Nb2N (diniobium nitride) (No. 164)
functional: r²SCAN
volume: 13.7 Å³/atom

Ag2Ti4O9 (No. 165)
functional: HSE06
volume: 11.4 Å³/atom

Ca2Ir2In (No. 71)
functional: PBEsol
volume: 21.5 Å³/atom

Y2Sc2Zr2BeB11 (P-6m2)
functional: r²SCAN
volume: 11.1 Å³/atom

Li2La2Pr4Ga (No. 107)
functional: r²SCAN
volume: 31.7 Å³/atom

Nb2SnB (No. 194)
functional: PBEsol
volume: 16.1 Å³/atom

K3Bi2InS6 (C2/m)
functional: r2SCAN+rVV10
volume: 25.8 Å³/atom

tetragonal zirconium oxysulfide
functional: r²SCAN
volume: 13.8 Å³/atom
lab value: ZrOS (P213): volume = 15.40 Å³/atom (diffraction)